Simulation summary

Y2ZnAl (Amm2) | r²SCAN | cell length a: 4.401 Å | b-axis length: 3.826 Å | c: 11.47 Å
Ti8Si2C3N3 (P-3m1), Sn substituting for Si, 16.7% Sn | r²SCAN | cell length a: 3.036 Å | c: 22.76 Å | mean dopant–neighbour distance over the 12 closest atoms: 2.913 Å | ΔV_atom/V_atom: 1.368 %
ordered W0.25Mo0.75 (Fm-3m) | r²SCAN | cell length a: 6.310 Å
YBaB12 (P4/mmm) | r²SCAN | cell length a: 4.171 Å | c: 8.351 Å
SnAuAs (P3m1) | r²SCAN | cell length a: 3.952 Å | c: 4.816 Å
Al3Fe (P42/mnm), Ru_Fe, on 1 of 8 sublattice sites | HSE | cell length a: 6.240 Å | c: 6.302 Å | mean dopant–neighbour distance over the 9 closest atoms: 2.495 Å | ΔV_atom/V_atom: 1.751 %
WP2 (Cmc21), Zn_W, on 1 of 12 sublattice sites | r²SCAN | cell length a: 3.194 Å | b-axis length: 11.22 Å | c: 5.000 Å | mean dopant–neighbour distance over the 7 closest atoms: 2.587 Å | ΔV_atom/V_atom: 1.027 %
tetragonal BaO2 | HSE | cell length a: 3.805 Å | c: 6.857 Å; vs measured: a = 3.78 Å (diffraction)
GaMg (P-6m2), Ge_Ga, on 1 of 18 sublattice sites | r²SCAN | cell length a: 3.182 Å | c: 4.415 Å | mean dopant–neighbour distance over the 12 closest atoms: 3.012 Å | ΔV_atom/V_atom: -0.012 %
Al3RhSc3Si2 (P-62m) | r²SCAN | cell length a: 6.592 Å | c: 4.057 Å
AlTl2F5 (Cmcm) | HSE | cell length a: 9.003 Å | b-axis length: 9.008 Å | c: 7.504 Å; vs measured: a = 8.24, b = 10.06, c = 7.46 Å (diffraction, on the paper's own axes)
ordered Hf0.4Zr0.6S1.4Se0.6, nanosheet | HSE | cell length a: 3.705 Å | b-axis length: 32.02 Å | out-of-plane distance between the outermost atoms: 3.291 Å
CdHgZn2Te4 (Cm) | HSE | cell length a: 16.63 Å | b-axis length: 4.479 Å | c: 7.778 Å | density: 6.172 g/cm^3 | average nearest-neighbour interatomic distance: 2.711 Å | lattice parameter β (conventional cell): 117.6 deg
InTe (Fm-3m), W_In, on 1 of 16 sublattice sites | r²SCAN | cell length a: 6.228 Å | mean dopant–neighbour distance over the 6 closest atoms: 2.756 Å | ΔV_atom/V_atom: -0.018 %
VMoS3Te (P3m1), Sb_Mo (3-fold site), on 1 of 6 sublattice sites | rVV10 | cell length a: 3.329 Å | c: 25.60 Å | mean dopant–neighbour distance over the 3 closest atoms: 2.502 Å | ΔV_atom/V_atom: 2.215 %
AlCuNi2 (I4/mmm), Ga_Al, on 1 of 8 sublattice sites | r²SCAN | cell length a: 3.742 Å | c: 6.432 Å | mean dopant–neighbour distance over the 12 closest atoms: 2.529 Å | ΔV_atom/V_atom: 0.086 %
Cu3AsS4 (P-43m), Mn substituting for Cu, 1 in 12 | r²SCAN | cell length a: 5.291 Å | mean dopant–neighbour distance over the 4 closest atoms: 2.374 Å | ΔV_atom/V_atom: 1.829 %
RaGaAs (P3m1) | r²SCAN | cell length a: 4.403 Å | c: 5.462 Å
MgHfZrAg, (110) film, about 9 Å thick | GGA-PBEsol | cell length a: 4.457 Å | b-axis length: 8.202 Å | average nearest-neighbour interatomic distance: 2.861 Å | out-of-plane distance between the outermost atoms: 6.787 Å
Pb6S4SeTe (Cm) | r2SCAN+rVV10 | cell length a: 14.80 Å | b-axis length: 4.215 Å | c: 12.80 Å
ordered Hf0.75Ti0.25Te2, As_Te (next to 3 Hf) in a sheet, on 1 of 24 sublattice sites | r²SCAN | cell length a: 7.885 Å | out-of-plane distance between the outermost atoms: 3.510 Å | mean dopant–neighbour distance over the 3 closest atoms: 2.601 Å | relative change in area per atom: -0.739 %
Sn3Ag8 (C2/m), Ga_Sn (next to 11 Ag and 1 Sn), on 1 of 9 sublattice sites | r²SCAN | cell length a: 9.428 Å | b-axis length: 4.210 Å | c: 10.81 Å | mean dopant–neighbour distance over the 12 closest atoms: 2.948 Å | ΔV_atom/V_atom: -1.275 %
AlGa6P4As3 (Imm2), Sn_Ga (site 6 of 6), on 1 of 12 sublattice sites | r²SCAN | cell length a: 3.959 Å | b-axis length: 3.939 Å | mean dopant–neighbour distance over the 4 closest atoms: 2.564 Å | ΔV_atom/V_atom: 2.074 %
InCrHf2 (P4/mmm) | GGA-PBEsol | cell length a: 3.258 Å | c: 6.981 Å | density: 11.74 g/cm^3 | average nearest-neighbour interatomic distance: 2.819 Å | separation of the closest pair of atoms: 2.740 Å